Simulation summary

Formula & Symmetry & Method & Remark & Result & measured \\
\hline
monoclinic Mn4FeO8 & #12 & r²SCAN+U shifted to the HSE06 gap & - & calculated absorption threshold measured from the band-gap energy 0.48 eV; photon energy hν at the 10 per micron onset of direct absorption 2.16 eV; direct absorption coefficient at 589 nm 6.4 per μm; photovoltaic efficiency limit of a 0.5 μm film from direct optical transitions 16.7 % & - \\
tetragonal TaV2W3 & #123 & r2SCAN meta-GGA & metallic, and in good metals electrons carry most of the heat & ratio of bulk modulus to shear modulus 4.23; longitudinal wave velocity 4.72 km/s; transverse sound velocity 2.00 km/s; mean sound velocity vm 2.26 km/s; ΘD 272 K; theoretical minimum κL 0.79 W/m-K & - \\
tetragonal AuSn & #139 & r2SCAN meta-GGA & - & V/N 23 Å³ per atom & AuSn (P63/mmc): volume 22.35 Å³/atom (diffraction) \\
tetragonal stannous selenide & #107 & r²SCAN+rVV10 & - & energy spacing of the two uppermost valence bands 2.31 eV & - \\
rhombohedral Y8Si3PS4 & #166 & r2SCAN meta-GGA & - & average Bader charge of Y 1.78 e; average Bader charge of Si -2.05 e; average Bader charge of P -1.94 e; average Bader charge of S -1.54 e & - \\
monoclinic LiLaNpO5 & #15 & r²SCAN+U & - & La 5d orbital occupancy per atom 1.0; occupied La 5d band center relative to the valence band maximum -2.58 eV; La 4f orbital occupancy per atom 0.2; occupied La 4f band center relative to the valence band maximum -1.70 eV; Np 6d orbital occupancy per atom 1.6; occupied Np 6d band center relative to the valence band maximum -3.35 eV & - \\
Y5CuZn4 & P4/mmm & r2SCAN meta-GGA & - & bulk modulus 67 GPa & - \\
thortveitite-type In2Ge2O7 & C2/m & r2SCAN meta-GGA & - & Ge 4p orbital occupancy per atom 1.0; occupied Ge 4p band center relative to the valence band maximum -3.75 eV; O 2p orbital occupancy per atom 5.0; occupied O 2p band center relative to the valence band maximum -2.01 eV & - \\